Benchmark for K3ErSi3O8(OH)2 (Pnma)

### Volume
| source | value | notes |
|---|---|---|
| r2SCAN | 13.61 Å³/atom | calculated |
| lab | 13.73 Å³/atom | 293 K, diffraction |